Measurements on O4VY (I41/amd) find a highest zone-centre phonon of 890 cm⁻¹ (spontaneous Raman). Within vdW-DF3-opt2, zircon-type O4VY (remark: without LO-TO splitting) is found to have a highest optical phonon frequency at Γ of 887 1/cm.
In the lab, TbB2 (P6/mmm) shows a volume of 12.20 Å³/atom (diffraction). TbB2 (terbium boride) (P6/mmm) was studied in PBEsol, where its mean atomic volume equals 12.0 Å3/atom.
Experimentally, Ba3MgTa2O9 (P-3m1) has a volume of 13.65 Å³/atom (diffraction). Within PBE, Ba3MgTa2O9 (P-3m1) is found to have a mean atomic volume of 14.0 Å3/atom.
Experimentally, BiI3 (R-3) has a band gap of 1.69 eV (optical absorption). Within G₀W₀@r2SCAN, plus r2SCAN's shift by spin-orbit coupling, rhombohedral BiI3 (R-3) (on the r2SCAN+rVV10 structure) is found to have a calculated band gap Eg of 2.34 eV.